{"formula": "MgSc2Ni", "sg": "P4/mmm, tetragonal", "xc": "SCAN+rVV10", "theoretical band gap [eV]": 0.00}
{"formula": "SnGe4Si7", "sg": "P3m1, trigonal", "xc": "vdW-DF3-opt1", "theoretical band gap [eV]": 0.00}
{"formula": "MgHfN2", "sg": "R-3m, rhombohedral", "case": "uniaxial [0001] strain of -0.5%", "xc": "DD-PBE0", "theoretical band gap [eV]": 2.09}
{"formula": "AlBP2", "sg": "Pmn2_1, orthorhombic", "case": "uniaxial [001] strain of +0.8%", "xc": "evGW0@r2SCAN", "theoretical band gap [eV]": 1.42}
{"formula": "Rb4BeP2", "sg": "R-3m, rhombohedral", "xc": "DSH", "theoretical band gap [eV]": 2.29}
{"formula": "InAlP2", "sg": "P-4m2, tetragonal", "case": "(100) plane strained biaxially by +3%", "xc": "r2SCANh", "theoretical band gap [eV]": 1.95, "lab value": "Al0.5In0.5P (alloy, F-43m): smallest direct gap = 2.69 eV (film, 5 K)"}
{"formula": "LuTaN2O", "sg": "Fmm2, orthorhombic", "xc": "B3PW91", "theoretical band gap [eV]": 2.84}
{"formula": "Ti5Al", "sg": "Cmmm, orthorhombic", "xc": "r2SCAN+SOC", "theoretical band gap [eV]": 0.00}